Task: estimate the HSE06@PBE result for MgO.
Answer: calculated band-gap energy 6.63 eV
As measured, it has a band gap of 7.8 eV.

Task: estimate the HSEsol result for Ti3SSe5 (space group P3m1).
Answer: calculated band-gap energy 0.00 eV

Task: estimate the HSE03 result for Mg2CdZnO4 (space group R3m).
Answer: calculated band-gap energy 2.69 eV

Task: estimate the PBE result for orthorhombic InS (space group Pnnm) (started as Pnnm).
Answer: calculated band-gap energy 0.87 eV
Experimentally, it has a band gap of 2.07 eV (β, orthorhombic, indirect).

Q: What does PBEsol give for PtOTe (space group P3m1)?
A: The calculated band-gap energy is 0.00 eV.

Task: estimate the r2SCAN result for Cd3Sn2MgO6 (space group P4mm) (remark: doubtful: so small a gap may close between the k-points).
Answer: calculated band-gap energy 0.09 eV

Task: estimate the GLLB-SC result for ordered In₀.₅Al₀.₅N (space group P3m1) (-2% biaxial strain in the (0001) plane).
Answer: calculated band-gap energy 1.76 eV
In the lab, In0.5Al0.5N (alloy, wurtzite, P63mc) shows an optical gap of 2.56 eV (film, sputtered on sapphire, degenerate n-type 10^20-10^21 cm-3, Burstein-Moss shifted).

Q: What does HSE06@PBE give for ordered Sn₀.₅Ge₀.₅Se (space group Cmc2₁) (+0.8% biaxial strain in the (100) plane)?
A: The calculated band-gap energy is 0.41 eV.

Q: What does PBE0@PBE give for MoW₂S₆ (space group P3m1) (-3% biaxial strain in the (0001) plane)?
A: The calculated band-gap energy is 2.31 eV.

Q: What does r2SCAN give for HgKSb (space group P6₃/mmc)?
A: The calculated band-gap energy is 0.00 eV.
Experimentally, it has a band gap of 0.2 eV (roughly, an indirect gap, at 10 K, by angle-resolved photoemission, on a single crystal).

Q: What does GW (G0W0 from PBE) give for PtHfS₄ (space group P2/m) (+1.6% uniaxial strain along [001], other dimensions held) (remark: doubtful: the step to a band edge, which was taken from another method's bands, may not hold here)?
A: The calculated band-gap energy is 1.34 eV.

Task: estimate the PBEsol result for SnCu₂Au (space group Pmmn) (+1.12% shear strain between [001] and [010]).
Answer: calculated band-gap energy 0.00 eV

Task: estimate the GW (G0W0 from PBE) result for half-Heusler ScNiSb (space group F-43m).
Answer: calculated band-gap energy 0.66 eV
Measurements on it find a band gap of 0.38 eV (Arrhenius fit of resistivity).

Task: estimate the r2SCAN result for GaB₂N₂P (space group P3m1) (on the lattice of AlB2N2P).
Answer: calculated band-gap energy 1.08 eV

Task: estimate the PBE result for Al₂In₂N₃As (space group Cm) (-2.4% uniaxial strain along [010]).
Answer: calculated band-gap energy 0.00 eV

Task: estimate the vdW-DF-cx result for 3R-NbS₂ (space group R3m).
Answer: calculated band-gap energy 0.00 eV
Measurements on NbS2 (P63/mmc) find a band gap of 0 eV (a metal, no gap).

Task: estimate the PBE result for Cr₂WB₃ (space group Amm2) (+2% biaxial strain in the (001) plane).
Answer: calculated band-gap energy 0.00 eV

Task: estimate the PBEsol result for CoFeMn (space group I4mm) (remark: doubtful).
Answer: calculated band-gap energy 0.00 eV

Task: estimate the PBE result for SnNaSc (space group F-43m).
Answer: calculated band-gap energy 0.00 eV

Task: estimate the rSCAN result for pyrite-type MgTe₂ (space group Pa-3) (-1.5% biaxial strain in the (111) plane).
Answer: calculated band-gap energy 1.27 eV

Task: estimate the PBE result for ordered Hf₀.₅Zr₀.₅S₂ (space group P2/m) (-1% biaxial strain in the (100) plane).
Answer: calculated band-gap energy 0.67 eV

Q: What does LDA give for BP (space group P6₃/mmc) (+0.5% uniaxial strain along [1-100])?
A: The calculated band-gap energy is 0.00 eV.
As measured, unstrained BP (phase not stated) has a band gap of 2.1 eV (approximate value).

Q: What does PBE+D3(BJ) give for Li2AgAl3O6 (space group C2/m) (-0.8% biaxial strain in the (001) plane)?
A: The calculated band-gap energy is 2.33 eV.

Q: What does HSE06 give for HfSi₂O₆ (space group C222) (at 2 GPa)?
A: The calculated band-gap energy is 6.68 eV.